Crystal, Space group, System, Method, Remark, net magnetization [μ_B/atom], measured
orthorhombic Co2V, Immm, with the lattice vectors of VPt2, optB88-vdW, doubtful, 0.6, -
tetragonal Ca2CrO4, I4/mmm, -, r2SCAN+SOC, -, 0.3, -
UCo5Si3, P4/mmm, +0.75% biaxial strain in the (001) plane, PBEsol+SOC, -, 0.6, -
orthorhombic Cu3Pd3V2, Fmmm, -, optB88-vdW, -, 0.7, -
orthorhombic CoPt, Pmma, external pressure of 20 GPa, LDA (VWN), -, 1.1, "CoPt (tetragonal, P4/mmm) at ambient pressure: saturation moment per atom = 1.18 μB"
trigonal ordered Ba0.5Sr0.5Mn2O4, P-31m, -, DFT (r2SCAN), -, 1.1, -
tetragonal CuNi5Zn2, I4/mmm, -, HSEsol, -, 0.3, -
cubic Ba2CdO6Ru, Fm-3m, -, BEEF-vdW, -, 0.2, -
U2RuGa8, P4/mmm, -, mBEEF, not the ground state; doubtful, 0.4, -
orthorhombic MnPd2, Cmcm, -, DFT (r2SCAN), not the ground state, 1.6, -
orthorhombic KNp2Te6, Immm, -, DFT (PBEsol), "doubtful: the k-mesh, or the interpolation on it, may be too coarse", 0.7, -
orthorhombic Lu5TiZn6, Immm, with the lattice vectors of Y5TiZn6, hybrid DFT (HSE06), -, 0.2, -
tetragonal Co2FeGe, P4/mmm, "(001) plane strained biaxially by +1.6%, remaining dimensions unchanged", TM, -, 1.4, "unstrained Co2FeGe (Fm-3m): saturation moment per atom = 1.498 μB (polycrystal, saturation magnetization)"
cubic Al3Fe5, Im-3m, (001)-plane biaxial strain: +2%, DFT (PBEsol), -, 0.6, -
cubic Ni7O12Sc, Im-3, -, DFT (r2SCAN), -, 0.3, -
cubic CmS2, Fm-3m, -, PBEsol+U+SOC, -, 2.0, -